Relaxed structures from a DFT study of Mo on Cd's site in CdS (F-43m)

They can include metastable forms and reference structures, such as a clean host or a free molecule. Learned potentials proposed many of the starting structures, and made any amorphous part.

A periodic cell (Cd26MoS27, charge +4), relaxed in HSE06 with forces of up to 0.13 eV/Å left:
54
Lattice="-8.8163 0 8.8163 0 8.8163 8.8163 -8.8163 8.8163 0" pbc="T T T"
Cd -5.778 5.779 0.133
Cd -3.106 3.106 0.166
Cd -5.873 2.94 2.942
Cd -2.945 5.871 2.946
Cd -8.68 5.77 3.047
Cd -3.052 0.141 3.055
Cd -0.161 3.093 3.093
Cd -5.745 8.668 3.072
S -4.405 4.393 4.411
S -7.36 7.356 4.433
S -10.262 10.26 4.432
Cd -8.654 3.091 5.725
Cd -3.091 8.661 5.727
Cd -5.758 0.141 5.761
Cd -0.136 5.775 5.774
Cd -2.939 2.94 5.877
Cd -11.731 5.915 5.9
Cd -5.87 5.87 5.873
Cd -8.81 8.816 5.937
Cd -5.912 11.74 5.906
S -10.284 7.345 7.348
S -7.347 10.283 7.349
S -7.365 4.424 7.369
S -4.428 7.358 7.364
S -13.2 10.26 7.37
S -10.267 13.197 7.366
Cd -5.724 3.09 8.658
Cd -3.04 5.776 8.683
Cd -8.816 5.945 8.816
Cd -11.695 8.816 8.822
Cd -5.938 8.818 8.811
Cd -8.815 11.703 8.818
Mo -8.805 17.594 8.815
S -16.377 10.068 10.068
S -10.105 16.342 10.104
S -10.265 4.426 10.266
S -7.346 7.345 10.286
S -13.201 7.357 10.273
S -10.284 10.282 10.286
S -4.428 10.259 10.265
S -13.213 13.234 10.311
S -7.361 13.196 10.272
Cd -5.9 5.915 11.731
Cd -8.82 8.818 11.695
Cd -11.725 11.739 11.723
S -10.271 7.359 13.203
S -13.229 10.324 13.22
S -7.366 10.259 13.204
S -16.137 13.236 13.234
S -10.312 13.23 13.218
S -13.222 16.145 13.224
S -13.238 13.239 16.133
S -16.336 16.334 16.341
S -10.059 10.057 16.395

A periodic cell (Cd26MoS27, charge +3, net moment 1 μB), relaxed in HSE06:
54
Lattice="-8.8163 0 8.8163 0 8.8163 8.8163 -8.8163 8.8163 0" pbc="T T T"
Cd -3.013 3.021 0.113
Cd -5.817 5.813 0.095
Cd -5.875 2.946 2.945
Cd -2.947 5.877 2.945
Cd -3 0.098 3.011
Cd -8.721 5.806 3.015
Cd -5.806 8.717 3.017
Cd -0.117 3.054 3.052
S -4.406 4.4 4.41
S -7.361 7.353 4.425
S -10.262 10.269 4.428
Cd -5.813 0.098 5.806
Cd -8.696 3.057 5.76
Cd -0.096 5.807 5.801
Cd -3.02 8.712 5.791
Cd -2.939 2.946 5.874
Cd -11.747 5.908 5.902
Cd -5.869 5.876 5.872
Cd -8.81 8.82 5.927
Cd -5.889 11.742 5.905
S -10.287 7.347 7.348
S -7.366 4.424 7.357
S -4.421 7.355 7.358
S -13.21 10.269 7.356
S -7.342 10.283 7.351
S -10.264 13.205 7.356
Cd -5.808 3.017 8.708
Cd -2.998 5.814 8.722
Cd -8.816 5.934 8.816
Cd -11.718 8.82 8.817
Cd -5.915 8.822 8.816
Cd -8.815 11.716 8.817
Mo -8.813 17.604 8.821
S -16.315 10.097 10.085
S -10.168 16.323 10.11
S -10.264 4.425 10.277
S -7.343 7.347 10.286
S -13.21 7.355 10.277
S -10.288 10.283 10.283
S -4.42 10.268 10.279
S -13.226 13.222 10.287
S -7.364 13.204 10.28
Cd -5.885 5.908 11.73
Cd -8.821 8.821 11.705
Cd -11.746 11.741 11.724
S -10.269 7.355 13.209
S -13.226 10.301 13.223
S -7.367 10.268 13.207
S -16.132 13.231 13.233
S -10.318 13.23 13.216
S -13.223 16.158 13.225
S -13.221 13.221 16.161
S -16.28 16.323 16.342
S -10.127 10.088 16.373

A periodic cell (Cd26MoS27, charge +2, net moment 2 μB), relaxed in HSE06 with forces of up to 0.12 eV/Å left:
54
Lattice="-8.8163 0 8.8163 0 8.8163 8.8163 -8.8163 8.8163 0" pbc="T T T"
Cd -2.974 2.98 0.07
Cd -5.843 5.85 0.062
Cd -5.873 2.949 2.945
Cd -2.946 5.88 2.946
Cd -2.972 0.068 2.973
Cd -0.068 2.98 2.973
Cd -8.753 5.846 2.976
Cd -5.847 8.759 2.97
S -4.407 4.404 4.41
S -7.352 7.353 4.419
S -10.276 10.277 4.419
Cd -5.84 0.067 5.84
Cd -8.75 2.975 5.846
Cd -0.062 5.85 5.842
Cd -2.973 8.758 5.845
Cd -2.942 2.95 5.873
Cd -11.742 5.896 5.889
Cd -5.871 5.878 5.871
Cd -8.816 8.824 5.904
Cd -5.89 11.751 5.889
S -10.285 7.347 7.347
S -7.347 10.285 7.348
S -7.354 4.418 7.354
S -4.418 7.353 7.354
S -13.213 10.276 7.354
S -10.276 13.214 7.355
Cd -5.844 2.978 8.748
Cd -2.973 5.849 8.754
Cd -8.817 5.913 8.815
Cd -11.728 8.824 8.816
Cd -5.905 8.825 8.816
Cd -8.816 11.737 8.816
Mo -8.811 17.599 8.821
S -16.308 10.148 10.139
S -10.164 16.286 10.164
S -10.278 4.42 10.279
S -7.346 7.347 10.286
S -13.214 7.354 10.28
S -10.284 10.285 10.285
S -4.417 10.276 10.28
S -13.224 13.22 10.282
S -7.352 13.213 10.28
Cd -5.89 5.896 11.74
Cd -8.817 8.825 11.727
Cd -11.744 11.749 11.742
S -10.278 7.355 13.216
S -13.225 10.284 13.225
S -7.353 10.276 13.216
S -16.165 13.222 13.224
S -10.283 13.218 13.227
S -13.222 16.164 13.224
S -13.223 13.222 16.167
S -10.136 10.14 16.318
S -16.283 16.287 16.285

A periodic cell (Cd26MoS27), relaxed in HSE06:
54
Lattice="-8.8163 0 8.8163 0 8.8163 8.8163 -8.8163 8.8163 0" pbc="T T T"
Cd -5.874 2.942 2.942
Cd -8.816 5.897 2.926
S -4.407 4.408 4.409
S -7.344 7.345 4.414
S -10.283 10.283 4.407
Cd -2.941 2.945 5.875
Cd -11.755 5.886 5.878
Cd -5.878 5.879 5.882
Cd -8.818 8.826 5.876
S -10.284 7.345 7.347
S -4.41 7.347 7.348
S -13.225 10.282 7.348
S -7.346 10.285 7.348
S -10.285 13.221 7.346
S -7.35 4.401 7.35
Cd -14.71 5.903 8.814
Cd -8.817 5.882 8.816
Cd -2.92 5.903 8.822
Cd -11.756 8.826 8.813
Cd -5.877 8.826 8.818
Cd -14.715 11.738 8.824
Cd -8.816 11.766 8.816
Mo -8.813 17.608 8.819
S -16.253 10.19 10.197
S -10.196 16.246 10.203
S -10.282 4.402 10.284
S -13.22 7.348 10.288
S -7.347 7.346 10.286
S -10.285 10.285 10.286
S -4.404 10.281 10.286
S -13.223 13.223 10.275
S -7.343 13.219 10.288
Cd -14.705 8.819 11.744
Cd -17.625 11.742 11.736
Cd -11.753 11.764 11.75
Cd -11.735 17.629 11.737
Cd -11.752 5.88 11.753
Cd -5.878 5.885 11.752
Cd -8.815 8.826 11.756
S -10.286 7.348 13.223
S -13.225 10.288 13.225
S -7.347 10.282 13.228
S -16.171 13.226 13.226
S -10.278 13.222 13.225
S -13.223 16.171 13.223
Cd -8.813 5.903 14.71
Cd -11.745 8.821 14.706
Cd -8.824 11.739 14.713
Cd -14.698 11.766 14.697
Cd -14.709 17.628 14.708
S -13.225 13.225 16.172
S -16.248 16.248 16.25
S -10.195 10.19 16.256
Cd -11.737 11.742 17.625

A periodic cell (Cd26MoS27, net moment 2 μB), relaxed in HSE06 with forces of up to 0.11 eV/Å left:
54
Lattice="-8.8163 0 8.8163 0 8.8163 8.8163 -8.8163 8.8163 0" pbc="T T T"
Cd -5.914 5.914 0.006
Cd -5.873 2.938 2.94
Cd -8.805 5.905 2.93
Cd -11.715 8.805 2.916
Cd -8.807 11.748 2.947
Cd -5.852 8.791 2.977
S -4.406 4.399 4.41
S -7.343 7.331 4.435
S -10.278 10.279 4.414
Cd -2.968 8.797 5.839
Cd -2.942 2.941 5.879
Cd -11.76 5.89 5.879
Cd -5.881 5.858 5.895
Cd -8.812 8.821 5.885
S -4.412 7.336 7.346
S -13.231 10.277 7.346
S -10.279 13.22 7.343
S -7.356 4.373 7.358
S -10.284 7.341 7.352
S -7.341 10.284 7.352
Mo -8.82 0.102 8.811
Cd -8.817 5.874 8.815
Cd -11.761 8.821 8.816
Cd -5.871 8.821 8.816
Cd -14.704 11.731 8.843
Cd -8.815 11.763 8.816
Cd -11.712 14.735 8.818
S -10.155 16.264 10.185
S -10.275 4.375 10.277
S -13.213 7.335 10.291
S -7.347 7.342 10.281
S -16.181 10.169 10.288
S -10.289 10.284 10.282
S -4.398 10.276 10.289
S -13.213 13.238 10.265
S -7.348 13.216 10.294
Cd -11.748 5.86 11.742
Cd -5.872 5.889 11.75
Cd -8.82 8.822 11.746
Cd -11.756 11.768 11.745
S -10.286 7.335 13.206
S -13.226 10.307 13.223
S -7.351 10.277 13.222
S -16.166 13.237 13.231
S -10.285 13.237 13.216
S -13.223 16.182 13.223
Cd -8.824 5.911 14.707
Cd -5.913 8.803 14.717
Cd -14.695 11.769 14.702
Cd -8.826 11.751 14.679
S -10.278 10.192 16.155
S -13.236 13.241 16.179
S -16.28 16.264 16.276
Cd -11.754 11.739 17.608

A periodic cell (Cd26MoS27, net moment 4 μB), relaxed in HSE06 with forces of up to 0.13 eV/Å left:
54
Lattice="-8.8163 0 8.8163 0 8.8163 8.8163 -8.8163 8.8163 0" pbc="T T T"
Cd -5.9 5.889 0.013
Cd -8.785 5.881 2.938
Cd -2.947 5.875 2.933
Cd -11.716 8.814 2.911
Cd -5.886 8.827 2.942
S -4.405 4.388 4.411
S -7.337 7.34 4.419
S -10.274 10.274 4.407
Cd -11.761 5.893 5.876
Cd -5.87 5.87 5.886
Cd -0.026 5.878 5.874
Cd -8.81 8.817 5.884
Cd -11.771 11.729 5.879
S -7.341 4.396 7.345
S -4.396 7.344 7.344
S -7.34 10.285 7.349
S -10.295 13.196 7.337
S -10.283 7.34 7.353
S -13.252 10.266 7.364
Mo -8.815 0.009 8.819
Cd -8.816 5.871 8.816
Cd -2.91 5.896 8.799
Cd -11.76 8.816 8.821
Cd -5.872 8.818 8.812
Cd -14.698 11.766 8.844
Cd -8.815 11.759 8.817
S -10.188 16.176 10.226
S -10.292 4.402 10.291
S -13.236 7.344 10.288
S -7.346 7.342 10.28
S -16.185 10.291 10.303
S -10.289 10.284 10.285
S -4.386 10.272 10.275
S -13.206 13.246 10.277
S -7.333 13.196 10.299
Cd -8.822 8.818 11.748
Cd -8.809 2.965 11.772
Cd -5.871 5.893 11.753
Cd -5.866 11.73 11.762
Cd -11.759 11.766 11.752
S -10.292 7.342 13.217
S -13.223 10.29 13.224
S -7.359 10.271 13.236
S -16.156 13.244 13.235
S -10.29 13.245 13.209
S -13.22 16.191 13.221
Cd -11.747 8.83 14.69
Cd -14.69 11.767 14.693
Cd -8.832 11.779 14.678
Cd -14.731 17.616 14.719
S -10.272 10.292 16.16
S -13.236 13.244 16.166
S -16.246 16.151 16.216
Cd -11.755 11.771 17.61

A periodic cell (Cd26MoS27, charge +1, net moment 1 μB), relaxed in HSE06:
54
Lattice="-8.8163 0 8.8163 0 8.8163 8.8163 -8.8163 8.8163 0" pbc="T T T"
Cd -2.932 2.944 0.016
Cd -5.869 5.87 0.018
Cd -2.936 0.023 2.943
Cd -5.877 2.946 2.94
Cd -0.024 2.957 2.946
Cd -8.797 5.871 2.95
Cd -5.868 8.795 2.951
S -4.407 4.408 4.409
S -7.354 7.346 4.413
S -10.274 10.284 4.411
Cd -5.879 0.021 5.872
Cd -2.939 2.948 5.877
Cd -8.793 2.954 5.871
Cd -11.753 5.896 5.882
Cd -5.877 5.879 5.881
Cd -0.02 5.874 5.866
Cd -8.816 8.827 5.893
Cd -2.947 8.795 5.867
Cd -5.882 11.756 5.888
S -10.288 7.349 7.346
S -13.227 10.283 7.35
S -7.343 10.284 7.35
S -7.357 4.407 7.356
S -4.408 7.348 7.354
S -10.274 13.223 7.35
Cd -5.886 2.942 8.803
Cd -8.816 5.907 8.815
Cd -2.945 5.871 8.801
Cd -11.748 8.827 8.812
Cd -5.885 8.827 8.818
Cd -8.816 11.748 8.815
Mo -8.813 17.61 8.819
S -16.268 10.159 10.179
S -10.194 16.265 10.174
S -10.274 4.409 10.279
S -13.221 7.349 10.281
S -7.343 7.349 10.287
S -10.287 10.284 10.284
S -4.404 10.283 10.284
S -13.231 13.219 10.283
S -7.356 13.221 10.284
Cd -5.879 5.896 11.748
Cd -8.817 8.827 11.738
Cd -11.752 11.756 11.742
Cd -11.755 5.881 11.753
S -10.276 7.348 13.222
S -13.223 10.294 13.226
S -7.356 10.282 13.224
S -16.156 13.223 13.223
S -10.292 13.22 13.227
S -13.223 16.174 13.224
S -13.216 13.219 16.164
S -10.179 10.158 16.276
S -16.252 16.263 16.277

A periodic cell (Cd26MoS27, charge +1, net moment 3 μB), relaxed in HSE06:
54
Lattice="-8.8163 0 8.8163 0 8.8163 8.8163 -8.8163 8.8163 0" pbc="T T T"
Cd -5.874 5.89 0.035
Cd -2.945 0.035 2.948
Cd -5.874 2.945 2.942
Cd -8.784 5.89 2.942
Cd -5.829 8.762 2.989
Cd -8.819 11.758 2.955
S -4.407 4.406 4.409
S -7.345 7.334 4.433
S -10.278 10.282 4.412
Cd -2.991 8.771 5.826
Cd -5.87 0.034 5.869
Cd -2.941 2.95 5.877
Cd -11.749 5.891 5.884
Cd -5.889 5.854 5.895
Cd -0.026 5.892 5.877
Cd -8.814 8.825 5.891
Cd -5.884 11.761 5.886
S -10.285 7.347 7.348
S -4.423 7.338 7.349
S -7.345 10.287 7.349
S -7.37 4.369 7.369
S -13.224 10.281 7.352
S -10.279 13.226 7.352
Mo -8.818 0.066 8.815
Cd -8.817 5.898 8.815
Cd -2.939 5.891 8.788
Cd -11.745 8.825 8.816
Cd -5.888 8.825 8.815
Cd -14.685 11.752 8.814
Cd -8.816 11.752 8.816
Cd -2.953 11.759 8.816
S -10.173 16.282 10.182
S -10.261 4.37 10.265
S -13.199 7.335 10.29
S -7.346 7.347 10.286
S -16.177 10.14 10.273
S -10.285 10.287 10.284
S -4.405 10.28 10.281
S -13.217 13.234 10.278
S -7.349 13.221 10.285
Cd -11.737 5.855 11.744
Cd -5.884 5.891 11.746
Cd -8.819 8.825 11.74
Cd -11.75 11.76 11.745
S -10.281 7.339 13.21
S -13.227 10.3 13.221
S -7.354 10.28 13.226
S -16.165 13.235 13.234
S -10.284 13.238 13.211
S -13.224 16.169 13.224
Cd -8.817 11.763 14.672
S -10.281 10.164 16.166
S -13.234 13.238 16.169
S -16.263 16.282 16.28

A periodic cell (Cd26MoS27, charge +4), relaxed in DD-RSH-CAM:
54
Lattice="-8.8163 0 8.8163 0 8.8163 8.8163 -8.8163 8.8163 0" pbc="T T T"
Cd -5.78 5.781 0.133
Cd -3.1 3.1 0.162
Cd -5.873 2.939 2.943
Cd -2.945 5.87 2.945
Cd -8.68 5.772 3.045
Cd -3.05 0.14 3.053
Cd -0.157 3.089 3.088
Cd -5.75 8.671 3.067
S -4.405 4.393 4.411
S -7.359 7.357 4.434
S -10.261 10.26 4.433
Cd -8.658 3.086 5.73
Cd -3.085 8.665 5.732
Cd -5.759 0.14 5.762
Cd -0.135 5.777 5.775
Cd -2.939 2.94 5.877
Cd -11.731 5.914 5.9
Cd -5.869 5.869 5.873
Cd -8.811 8.816 5.938
Cd -5.911 11.74 5.906
S -10.284 7.345 7.348
S -7.347 10.283 7.349
S -7.366 4.425 7.369
S -4.429 7.36 7.363
S -13.199 10.259 7.37
S -10.266 13.197 7.366
Cd -5.727 3.087 8.661
Cd -3.039 5.776 8.682
Cd -8.816 5.944 8.816
Cd -11.694 8.816 8.822
Cd -5.938 8.818 8.811
Cd -8.815 11.702 8.818
Mo -8.806 17.594 8.82
S -16.381 10.066 10.061
S -10.101 16.347 10.098
S -10.265 4.426 10.265
S -7.346 7.346 10.286
S -13.201 7.358 10.273
S -10.284 10.282 10.286
S -4.429 10.26 10.264
S -13.213 13.235 10.312
S -7.361 13.195 10.272
Cd -5.9 5.914 11.731
Cd -8.82 8.817 11.695
Cd -11.725 11.739 11.723
S -10.271 7.36 13.202
S -13.23 10.323 13.22
S -7.367 10.26 13.203
S -16.137 13.237 13.233
S -10.311 13.231 13.218
S -13.221 16.145 13.223
S -13.239 13.239 16.134
S -16.344 16.344 16.348
S -10.052 10.052 16.4

A periodic cell (Cd26MoS27, charge +3, net moment 1 μB), relaxed in DD-RSH-CAM:
54
Lattice="-8.8163 0 8.8163 0 8.8163 8.8163 -8.8163 8.8163 0" pbc="T T T"
Cd -3.01 3.019 0.112
Cd -5.817 5.813 0.097
Cd -5.875 2.944 2.945
Cd -2.946 5.877 2.945
Cd -2.998 0.098 3.01
Cd -0.112 3.048 3.046
Cd -8.723 5.81 3.012
Cd -5.809 8.719 3.014
S -4.406 4.4 4.41
S -7.362 7.354 4.425
S -10.261 10.27 4.428
Cd -5.814 0.098 5.806
Cd -8.701 3.05 5.766
Cd -0.093 5.811 5.804
Cd -3.017 8.714 5.794
Cd -2.939 2.945 5.874
Cd -11.747 5.907 5.901
Cd -5.869 5.875 5.872
Cd -8.81 8.819 5.927
Cd -5.888 11.742 5.905
S -10.287 7.347 7.348
S -7.367 4.425 7.356
S -4.421 7.356 7.357
S -13.21 10.269 7.357
S -7.342 10.284 7.351
S -10.264 13.205 7.356
Cd -5.81 3.015 8.708
Cd -2.997 5.814 8.72
Cd -8.816 5.933 8.816
Cd -11.717 8.82 8.817
Cd -5.915 8.821 8.816
Cd -8.815 11.716 8.817
Mo -8.813 17.605 8.82
S -16.318 10.095 10.079
S -10.164 16.328 10.103
S -10.264 4.425 10.277
S -7.343 7.347 10.286
S -13.21 7.356 10.278
S -10.289 10.284 10.283
S -4.42 10.268 10.279
S -13.226 13.223 10.286
S -7.364 13.204 10.28
Cd -5.885 5.907 11.73
Cd -8.821 8.82 11.705
Cd -11.746 11.741 11.726
S -10.269 7.356 13.209
S -13.226 10.3 13.223
S -7.368 10.269 13.207
S -16.133 13.231 13.233
S -10.316 13.23 13.216
S -13.223 16.158 13.225
S -13.221 13.222 16.162
S -16.284 16.328 16.348
S -10.124 10.086 16.379

A periodic cell (Cd26MoS27, charge +2, net moment 2 μB), relaxed in DD-RSH-CAM with forces of up to 0.18 eV/Å left:
54
Lattice="-8.8163 0 8.8163 0 8.8163 8.8163 -8.8163 8.8163 0" pbc="T T T"
Cd -2.971 2.976 0.068
Cd -5.845 5.853 0.061
Cd -5.873 2.948 2.944
Cd -2.945 5.88 2.945
Cd -2.969 0.066 2.971
Cd -0.066 2.977 2.969
Cd -8.754 5.848 2.974
Cd -5.85 8.761 2.967
S -4.407 4.405 4.41
S -7.352 7.354 4.418
S -10.276 10.277 4.418
Cd -5.843 0.066 5.843
Cd -8.752 2.972 5.85
Cd -0.06 5.852 5.844
Cd -2.97 8.76 5.848
Cd -2.941 2.949 5.874
Cd -11.742 5.894 5.889
Cd -5.872 5.879 5.872
Cd -8.816 8.823 5.904
Cd -5.889 11.751 5.889
S -10.285 7.347 7.347
S -7.346 10.286 7.347
S -7.355 4.417 7.355
S -4.417 7.354 7.354
S -13.213 10.276 7.354
S -10.276 13.215 7.355
Cd -5.848 2.974 8.75
Cd -8.817 5.912 8.815
Cd -2.97 5.852 8.755
Cd -11.729 8.823 8.816
Cd -5.904 8.824 8.816
Cd -8.815 11.737 8.816
Mo -8.812 17.601 8.821
S -16.312 10.143 10.135
S -10.158 16.29 10.158
S -10.278 4.419 10.279
S -7.346 7.347 10.286
S -13.215 7.355 10.28
S -10.285 10.286 10.286
S -4.417 10.277 10.28
S -13.224 13.22 10.28
S -7.352 13.214 10.28
Cd -5.89 5.895 11.741
Cd -8.817 8.824 11.728
Cd -11.744 11.749 11.743
S -10.279 7.356 13.217
S -13.225 10.283 13.225
S -7.354 10.276 13.217
S -16.166 13.222 13.224
S -10.281 13.218 13.227
S -13.222 16.165 13.224
S -13.223 13.222 16.168
S -10.132 10.136 16.321
S -16.289 16.292 16.291

A periodic cell (Cd26MoS27), relaxed in DD-RSH-CAM:
54
Lattice="-8.8163 0 8.8163 0 8.8163 8.8163 -8.8163 8.8163 0" pbc="T T T"
Cd -5.874 2.941 2.942
Cd -8.815 5.897 2.926
Cd -11.736 8.815 2.922
S -4.407 4.408 4.409
S -7.344 7.346 4.414
S -10.283 10.284 4.408
Cd -2.941 2.945 5.875
Cd -11.754 5.884 5.878
Cd -5.879 5.878 5.882
Cd -8.817 8.825 5.876
S -10.284 7.345 7.347
S -4.41 7.347 7.348
S -13.225 10.283 7.348
S -7.346 10.285 7.347
S -10.285 13.221 7.346
S -7.35 4.401 7.35
Cd -14.71 5.903 8.816
Cd -8.817 5.882 8.816
Cd -2.921 5.903 8.82
Cd -11.756 8.825 8.814
Cd -5.877 8.825 8.817
Cd -14.715 11.738 8.823
Cd -8.816 11.766 8.816
Mo -8.813 17.607 8.819
S -16.247 10.197 10.203
S -10.204 16.24 10.211
S -10.282 4.402 10.283
S -13.22 7.348 10.288
S -7.347 7.346 10.285
S -10.285 10.285 10.286
S -4.404 10.283 10.286
S -13.223 13.224 10.274
S -7.343 13.22 10.289
Cd -14.707 8.82 11.743
Cd -17.625 11.741 11.736
Cd -11.752 5.879 11.753
Cd -5.878 5.884 11.752
Cd -8.816 8.825 11.756
Cd -11.754 11.763 11.751
S -10.287 7.349 13.223
S -13.225 10.285 13.225
S -7.347 10.283 13.227
S -16.172 13.226 13.226
S -10.277 13.223 13.224
S -13.223 16.17 13.223
Cd -8.815 5.903 14.71
Cd -11.743 8.822 14.707
Cd -8.825 11.738 14.714
Cd -14.697 11.765 14.696
Cd -14.708 17.63 14.708
S -13.226 13.226 16.173
S -16.239 16.242 16.241
S -10.201 10.196 16.25
Cd -11.737 11.741 17.624

A periodic cell (Cd26MoS27, net moment 4 μB), relaxed in DD-RSH-CAM with forces of up to 0.12 eV/Å left:
54
Lattice="-8.8163 0 8.8163 0 8.8163 8.8163 -8.8163 8.8163 0" pbc="T T T"
Cd -5.886 5.878 0.02
Cd -8.789 5.871 2.939
Cd -5.86 2.914 2.953
S -4.407 4.406 4.409
S -7.343 7.348 4.407
S -10.278 10.276 4.391
Cd -2.957 2.914 5.865
Cd -8.827 2.96 5.876
Cd -11.758 5.889 5.876
Cd -5.874 5.889 5.879
Cd -0.027 5.873 5.876
Cd -8.815 8.824 5.875
S -7.344 4.41 7.346
S -10.285 7.348 7.347
S -4.399 7.351 7.348
S -7.345 10.286 7.347
S -10.303 13.19 7.33
S -13.249 10.272 7.357
Cd -11.749 2.956 8.801
Cd -5.883 2.957 8.83
Cd -8.817 5.884 8.816
Cd -2.929 5.879 8.795
Cd -11.758 8.824 8.817
Cd -5.875 8.825 8.815
Cd -8.816 11.763 8.816
Mo -8.81 17.598 8.821
S -10.215 16.144 10.233
S -10.289 4.412 10.288
S -7.346 7.348 10.286
S -13.233 7.352 10.286
S -16.179 10.301 10.286
S -10.286 10.286 10.286
S -4.383 10.273 10.278
S -13.213 13.238 10.282
S -7.326 13.19 10.304
Cd -14.708 8.838 11.745
Cd -11.724 17.618 11.727
Cd -8.809 2.964 11.759
Cd -11.759 5.891 11.753
Cd -5.875 5.889 11.755
Cd -8.817 8.824 11.757
Cd -11.759 11.76 11.757
S -10.288 7.35 13.227
S -13.223 10.279 13.226
S -7.353 10.275 13.245
S -16.162 13.239 13.235
S -10.286 13.237 13.215
S -13.222 16.181 13.223
Cd -11.74 8.839 14.707
Cd -14.69 11.761 14.691
Cd -14.723 17.615 14.719
S -10.265 10.295 16.172
S -13.233 13.238 16.167
S -16.229 16.141 16.215

A periodic cell (Cd26MoS27, net moment 2 μB), relaxed in DD-RSH-CAM:
54
Lattice="-8.8163 0 8.8163 0 8.8163 8.8163 -8.8163 8.8163 0" pbc="T T T"
Cd -5.912 5.913 0.008
Cd -5.872 2.936 2.94
Cd -8.803 5.904 2.925
Cd -2.931 5.858 2.926
Cd -11.714 8.803 2.91
Cd -8.802 11.747 2.943
Cd -5.849 8.787 2.978
S -4.407 4.4 4.41
S -7.343 7.329 4.436
S -10.279 10.281 4.412
Cd -2.972 8.794 5.837
Cd -2.943 2.94 5.879
Cd -11.761 5.889 5.879
Cd -5.881 5.856 5.896
Cd -8.813 8.822 5.884
S -4.415 7.335 7.347
S -13.232 10.28 7.349
S -10.282 13.218 7.344
S -7.357 4.375 7.357
S -10.283 7.341 7.352
S -7.34 10.285 7.352
Mo -8.82 0.12 8.812
Cd -8.817 5.872 8.815
Cd -2.899 5.916 8.813
Cd -11.762 8.82 8.815
Cd -5.87 8.821 8.817
Cd -14.704 11.735 8.842
Cd -8.815 11.763 8.816
S -10.164 16.247 10.19
S -10.275 4.377 10.277
S -13.21 7.333 10.29
S -7.348 7.342 10.281
S -16.155 10.184 10.308
S -10.289 10.285 10.282
S -4.397 10.279 10.286
S -13.212 13.239 10.267
S -7.345 13.213 10.293
Cd -8.819 8.822 11.748
Cd -11.755 11.769 11.746
Cd -5.872 5.888 11.75
S -10.286 7.333 13.204
S -13.227 10.307 13.223
S -7.35 10.278 13.224
S -16.167 13.24 13.233
S -10.284 13.24 13.215
S -13.223 16.183 13.223
Cd -8.824 5.909 14.712
Cd -14.696 11.77 14.701
Cd -8.831 11.751 14.683
Cd -14.73 17.617 14.723
S -10.302 10.204 16.135
S -13.237 13.242 16.179
S -16.273 16.247 16.269
Cd -11.753 11.743 17.609

A periodic cell (Cd26MoS27, net moment 4 μB), relaxed in DD-RSH-CAM with forces of up to 0.17 eV/Å left:
54
Lattice="-8.8163 0 8.8163 0 8.8163 8.8163 -8.8163 8.8163 0" pbc="T T T"
Cd -5.894 5.887 0.012
Cd -8.783 5.886 2.934
Cd -2.945 5.872 2.934
Cd -11.719 8.82 2.912
Cd -5.881 8.823 2.944
S -4.405 4.387 4.41
S -7.335 7.338 4.421
S -10.276 10.277 4.411
Cd -11.76 5.893 5.875
Cd -5.872 5.863 5.887
Cd -0.022 5.877 5.873
Cd -8.809 8.817 5.884
Cd -11.772 11.731 5.883
S -7.343 4.391 7.347
S -4.4 7.343 7.342
S -7.34 10.285 7.348
S -10.293 13.2 7.339
S -10.282 7.34 7.353
S -13.252 10.266 7.365
Mo -8.816 0.009 8.82
Cd -8.816 5.87 8.816
Cd -2.91 5.899 8.797
Cd -11.758 8.816 8.82
Cd -5.873 8.817 8.811
Cd -14.697 11.765 8.847
Cd -8.815 11.758 8.817
S -10.191 16.188 10.225
S -10.292 4.401 10.291
S -13.233 7.344 10.289
S -7.348 7.342 10.279
S -16.181 10.293 10.314
S -10.289 10.285 10.286
S -4.393 10.276 10.277
S -13.204 13.248 10.275
S -7.335 13.199 10.297
Cd -8.821 8.817 11.749
Cd -8.81 2.964 11.774
Cd -5.871 5.893 11.752
Cd -5.871 11.731 11.765
Cd -11.758 11.767 11.752
S -10.292 7.341 13.217
S -13.222 10.292 13.222
S -7.36 10.27 13.239
S -16.154 13.243 13.233
S -10.287 13.248 13.206
S -13.218 16.191 13.218
Cd -11.751 8.826 14.686
Cd -14.69 11.767 14.693
Cd -8.836 11.776 14.677
Cd -14.729 17.611 14.719
S -10.288 10.296 16.156
S -13.234 13.244 16.163
S -16.232 16.138 16.207
Cd -11.759 11.772 17.613

A periodic cell (Cd26MoS27, charge +1, net moment 1 μB), relaxed in DD-RSH-CAM:
54
Lattice="-8.8163 0 8.8163 0 8.8163 8.8163 -8.8163 8.8163 0" pbc="T T T"
Cd -2.929 2.94 0.02
Cd -5.871 5.876 0.026
Cd -2.939 0.036 2.945
Cd -5.874 2.947 2.943
Cd -0.028 2.954 2.946
Cd -2.939 5.879 2.94
Cd -8.784 5.872 2.952
Cd -5.868 8.784 2.952
S -4.407 4.408 4.409
S -7.352 7.348 4.418
S -10.275 10.284 4.414
Cd -5.88 0.03 5.87
Cd -2.943 2.948 5.874
Cd -8.79 2.951 5.868
Cd -11.752 5.891 5.885
Cd -5.877 5.877 5.878
Cd -0.025 5.88 5.867
Cd -8.815 8.826 5.893
Cd -2.945 8.789 5.865
Cd -5.878 11.755 5.886
S -10.287 7.349 7.347
S -4.414 7.349 7.347
S -13.224 10.282 7.348
S -7.341 10.285 7.349
S -10.276 13.219 7.347
S -7.357 4.409 7.352
Cd -5.882 2.944 8.792
Cd -8.817 5.903 8.816
Cd -2.948 5.872 8.785
Cd -11.749 8.826 8.813
Cd -5.883 8.826 8.818
Cd -8.816 11.748 8.816
Mo -8.819 17.616 8.833
S -16.25 10.171 10.189
S -10.202 16.252 10.186
S -10.276 4.41 10.281
S -13.217 7.347 10.284
S -7.344 7.35 10.286
S -10.289 10.285 10.284
S -4.408 10.285 10.284
S -13.227 13.22 10.277
S -7.351 13.218 10.284
Cd -5.881 5.893 11.747
Cd -8.818 8.826 11.739
Cd -11.754 11.754 11.747
S -10.278 7.349 13.217
S -13.225 10.28 13.224
S -7.355 10.283 13.22
S -16.163 13.223 13.226
S -10.286 13.223 13.224
S -13.222 16.174 13.224
S -13.218 13.219 16.174
S -10.186 10.165 16.262
S -16.253 16.266 16.275
